Calculated properties

Cs2CrO3 (cesium chromium oxide) (space group Cmcm), double counting: following, kelvin: 600 by PBEsol+DMFT at 600 K, paramagnetic => theoretical energy gap of the paramagnetic state from dynamical mean-field theory 0.5 eV, largest long-lived local moment of the paramagnet along a single axis from dynamical mean-field theory 1.8 μB, max. local √⟨m_z²⟩ (DMFT) 2.19 μB
lanthanum manganese oxide (LaMnO3) (space group P2_1/c), double counting: following, kelvin: 600 by PBEsol+DMFT at 600 K, paramagnetic => theoretical energy gap of the paramagnetic state from dynamical mean-field theory 0.5 eV, largest long-lived local moment of the paramagnet along a single axis from dynamical mean-field theory 3.9 μB, max. local √⟨m_z²⟩ (DMFT) 4.00 μB; vs measured: LaMnO3 (Pnma): optical gap 1.5 eV (roughly, the onset of absorption, between 10 and 300 K, by reflectance and Kramers–Kronig analysis, on a twinned crystal)
BaMn2O3 (barium manganese oxide) (space group Immm), double counting: following, kelvin: 600 by PBEsol+DMFT at 600 K, paramagnetic => theoretical energy gap of the paramagnetic state from dynamical mean-field theory 2.7 eV, largest long-lived local moment of the paramagnet along a single axis from dynamical mean-field theory 4.8 μB, max. local √⟨m_z²⟩ (DMFT) 4.83 μB
O3-type NaCrS2 (space group R-3m), double counting: following, kelvin: 600 by PBEsol+DMFT at 600 K, paramagnetic => theoretical energy gap of the paramagnetic state from dynamical mean-field theory 1.6 eV, largest long-lived local moment of the paramagnet along a single axis from dynamical mean-field theory 3.1 μB, max. local √⟨m_z²⟩ (DMFT) 3.32 μB
cobalt rhodium oxide (CoRh2O4) (space group Fd-3m), double counting: following, kelvin: 600 by PBEsol+DMFT at 600 K, paramagnetic => theoretical energy gap of the paramagnetic state from dynamical mean-field theory 2.0 eV, largest long-lived local moment of the paramagnet along a single axis from dynamical mean-field theory 2.9 μB, max. local √⟨m_z²⟩ (DMFT) 2.89 μB
MnNaSbO3 (space group P-1), double counting: following, kelvin: 600 by PBEsol+DMFT at 600 K, paramagnetic => theoretical energy gap of the paramagnetic state from dynamical mean-field theory 3.2 eV, largest long-lived local moment of the paramagnet along a single axis from dynamical mean-field theory 4.8 μB, max. local √⟨m_z²⟩ (DMFT) 4.84 μB
KCuCoS2 (space group I-4m2), kelvin: 600 by PBEsol+DMFT at 600 K, paramagnetic => theoretical energy gap of the paramagnetic state from dynamical mean-field theory 2.1 eV, largest long-lived local moment of the paramagnet along a single axis from dynamical mean-field theory 2.8 μB, max. local √⟨m_z²⟩ (DMFT) 2.83 μB
Bi2Mn2CaBa2O2 (space group I4/mmm), double counting: following, kelvin: 600 by PBEsol+DMFT at 600 K, paramagnetic => theoretical energy gap of the paramagnetic state from dynamical mean-field theory 0.9 eV, largest long-lived local moment of the paramagnet along a single axis from dynamical mean-field theory 4.7 μB, max. local √⟨m_z²⟩ (DMFT) 4.76 μB
Na2RuO4 (sodium ruthenium oxide) (space group Fd-3m), double counting: following, kelvin: 600 by PBEsol+DMFT at 600 K, paramagnetic => theoretical energy gap of the paramagnetic state from dynamical mean-field theory 0.3 eV, largest long-lived local moment of the paramagnet along a single axis from dynamical mean-field theory 1.3 μB, max. local √⟨m_z²⟩ (DMFT) 1.94 μB
Li2MnVO4 (lithium manganese vanadium oxide) (space group P2/m), double counting: following, kelvin: 600 by PBEsol+DMFT at 600 K, paramagnetic => theoretical energy gap of the paramagnetic state from dynamical mean-field theory 0.8 eV, largest long-lived local moment of the paramagnet along a single axis from dynamical mean-field theory 4.8 μB, max. local √⟨m_z²⟩ (DMFT) 4.78 μB
ZnFeO3 (zinc iron oxide) (space group P-1), double counting: following, kelvin: 600 by PBEsol+DMFT at 600 K, paramagnetic => theoretical energy gap of the paramagnetic state from dynamical mean-field theory 0.6 eV, largest long-lived local moment of the paramagnet along a single axis from dynamical mean-field theory 3.9 μB, max. local √⟨m_z²⟩ (DMFT) 3.97 μB
MnTcO3 (space group R-3), double counting: following, kelvin: 600 by PBEsol+DMFT at 600 K, paramagnetic => theoretical energy gap of the paramagnetic state from dynamical mean-field theory 1.8 eV, largest long-lived local moment of the paramagnet along a single axis from dynamical mean-field theory 4.8 μB, max. local √⟨m_z²⟩ (DMFT) 4.82 μB
CaMnO2 (calcium manganese oxide) (space group R-3m), double counting: following, kelvin: 600 by PBEsol+DMFT at 600 K, paramagnetic => theoretical energy gap of the paramagnetic state from dynamical mean-field theory 4.6 eV, largest long-lived local moment of the paramagnet along a single axis from dynamical mean-field theory 4.9 μB, max. local √⟨m_z²⟩ (DMFT) 4.87 μB
Cs3V2Cl9 (cesium vanadium chloride) (space group P-3m1), double counting: following, kelvin: 600 by PBEsol+DMFT at 600 K, paramagnetic => theoretical energy gap of the paramagnetic state from dynamical mean-field theory 0.7 eV, largest long-lived local moment of the paramagnet along a single axis from dynamical mean-field theory 2.0 μB, max. local √⟨m_z²⟩ (DMFT) 2.24 μB
iron diiodide (FeI2) (space group C2/m), double counting: following, kelvin: 600 by PBEsol+DMFT at 600 K, paramagnetic => theoretical energy gap of the paramagnetic state from dynamical mean-field theory 2.8 eV, largest long-lived local moment of the paramagnet along a single axis from dynamical mean-field theory 3.9 μB, max. local √⟨m_z²⟩ (DMFT) 3.89 μB
NiNa4SbO6 (space group C2), double counting: following, kelvin: 600 by PBEsol+DMFT at 600 K, paramagnetic => theoretical energy gap of the paramagnetic state from dynamical mean-field theory 0.0 eV, ratio of the DMFT effective mass to the band mass 2.7, γ per formula unit (DMFT) 55.7 mJ/(mol K²), largest long-lived local moment of the paramagnet along a single axis from dynamical mean-field theory 1.0 μB, max. local √⟨m_z²⟩ (DMFT) 1.38 μB
chromium antimony trisulfide (CrSbS3) (space group Pnma), double counting: following, kelvin: 600 by PBEsol+DMFT at 600 K, paramagnetic => theoretical energy gap of the paramagnetic state from dynamical mean-field theory 1.2 eV, largest long-lived local moment of the paramagnet along a single axis from dynamical mean-field theory 3.1 μB, max. local √⟨m_z²⟩ (DMFT) 3.32 μB; vs measured: CrSbS3 (Pnma): band gap 0.9 eV (resistivity against temperature)
Mn5O8 (manganese oxide) (space group Imm2), double counting: following, kelvin: 600 by PBEsol+DMFT at 600 K, paramagnetic => theoretical energy gap of the paramagnetic state from dynamical mean-field theory 1.6 eV, largest long-lived local moment of the paramagnet along a single axis from dynamical mean-field theory 4.8 μB, max. local √⟨m_z²⟩ (DMFT) 4.82 μB
NaMnP (sodium manganese phosphide) (space group P4/nmm), double counting: following, kelvin: 600 by PBEsol+DMFT at 600 K, paramagnetic => theoretical energy gap of the paramagnetic state from dynamical mean-field theory 0.9 eV, largest long-lived local moment of the paramagnet along a single axis from dynamical mean-field theory 4.4 μB, max. local √⟨m_z²⟩ (DMFT) 4.48 μB
Sr2Mn2O5 (strontium manganese oxide) (space group Pbam), double counting: following, kelvin: 600 by PBEsol+DMFT at 600 K, paramagnetic => theoretical energy gap of the paramagnetic state from dynamical mean-field theory 1.4 eV, largest long-lived local moment of the paramagnet along a single axis from dynamical mean-field theory 3.9 μB, max. local √⟨m_z²⟩ (DMFT) 3.95 μB
α-sodium ferrite, double counting: following, kelvin: 600 by PBEsol+DMFT at 600 K, paramagnetic => theoretical energy gap of the paramagnetic state from dynamical mean-field theory 4.2 eV, largest long-lived local moment of the paramagnet along a single axis from dynamical mean-field theory 4.7 μB, max. local √⟨m_z²⟩ (DMFT) 4.75 μB
K2ZnMn2O7 (space group P-421m), double counting: following, kelvin: 600 by PBEsol+DMFT at 600 K, paramagnetic => theoretical energy gap of the paramagnetic state from dynamical mean-field theory 1.1 eV, largest long-lived local moment of the paramagnet along a single axis from dynamical mean-field theory 1.8 μB, max. local √⟨m_z²⟩ (DMFT) 2.30 μB
Li2GaCrO4 (lithium gallium chromium oxide) (space group P2/c), double counting: following, kelvin: 600 by PBEsol+DMFT at 600 K, paramagnetic => theoretical energy gap of the paramagnetic state from dynamical mean-field theory 3.1 eV, largest long-lived local moment of the paramagnet along a single axis from dynamical mean-field theory 2.9 μB, max. local √⟨m_z²⟩ (DMFT) 3.06 μB
Sr2CrRuO6 (strontium chromium ruthenium oxide) (space group R-3), double counting: following, kelvin: 600 by PBEsol+DMFT at 600 K, paramagnetic => theoretical energy gap of the paramagnetic state from dynamical mean-field theory 1.3 eV, largest long-lived local moment of the paramagnet along a single axis from dynamical mean-field theory 2.8 μB, max. local √⟨m_z²⟩ (DMFT) 3.02 μB
Lu2Mn2O5 (lutetium manganese oxide) (space group Cmcm), double counting: following, kelvin: 600 by PBEsol+DMFT at 600 K, paramagnetic => theoretical energy gap of the paramagnetic state from dynamical mean-field theory 3.9 eV, largest long-lived local moment of the paramagnet along a single axis from dynamical mean-field theory 4.8 μB, max. local √⟨m_z²⟩ (DMFT) 4.85 μB
Ac2NiTcO6 (actinium nickel technetium oxide) (space group P4/mmm), double counting: following, kelvin: 600 by PBEsol+DMFT at 600 K, paramagnetic => theoretical energy gap of the paramagnetic state from dynamical mean-field theory 0.8 eV, largest long-lived local moment of the paramagnet along a single axis from dynamical mean-field theory 2.5 μB, max. local √⟨m_z²⟩ (DMFT) 2.79 μB
Ni3HgSbO8 (space group R-3m), double counting: following, kelvin: 600 by PBEsol+DMFT at 600 K, paramagnetic => theoretical energy gap of the paramagnetic state from dynamical mean-field theory 0.0 eV, ratio of the DMFT effective mass to the band mass 3.8, γ per formula unit (DMFT) 57.8 mJ/(mol K²), largest long-lived local moment of the paramagnet along a single axis from dynamical mean-field theory 1.0 μB, max. local √⟨m_z²⟩ (DMFT) 1.40 μB
Hg3MnSe4 (mercury manganese selenide) (space group P-43m), double counting: following, kelvin: 600 by PBEsol+DMFT at 600 K, paramagnetic => theoretical energy gap of the paramagnetic state from dynamical mean-field theory 0.2 eV, largest long-lived local moment of the paramagnet along a single axis from dynamical mean-field theory 4.8 μB, max. local √⟨m_z²⟩ (DMFT) 4.79 μB
Mn3WO6 (manganese tungsten oxide) (space group R3), double counting: following, kelvin: 600 by PBEsol+DMFT at 600 K, paramagnetic => theoretical energy gap of the paramagnetic state from dynamical mean-field theory 2.8 eV, largest long-lived local moment of the paramagnet along a single axis from dynamical mean-field theory 4.8 μB, max. local √⟨m_z²⟩ (DMFT) 4.85 μB
Lu2Mn13O16 (lutetium manganese oxide) (space group C2/m), double counting: following, kelvin: 600 by PBEsol+DMFT at 600 K, paramagnetic => theoretical energy gap of the paramagnetic state from dynamical mean-field theory 3.2 eV, largest long-lived local moment of the paramagnet along a single axis from dynamical mean-field theory 4.9 μB, max. local √⟨m_z²⟩ (DMFT) 4.87 μB
La2V2O3S2 (space group I4/mmm), double counting: following, kelvin: 600 by PBEsol+DMFT at 600 K, paramagnetic => theoretical energy gap of the paramagnetic state from dynamical mean-field theory 1.0 eV, largest long-lived local moment of the paramagnet along a single axis from dynamical mean-field theory 2.8 μB, max. local √⟨m_z²⟩ (DMFT) 2.93 μB
MnTiI4 (manganese titanium iodide) (space group R-3m), double counting: following, kelvin: 600 by PBEsol+DMFT at 600 K, paramagnetic => theoretical energy gap of the paramagnetic state from dynamical mean-field theory 1.1 eV, largest long-lived local moment of the paramagnet along a single axis from dynamical mean-field theory 4.9 μB, max. local √⟨m_z²⟩ (DMFT) 4.90 μB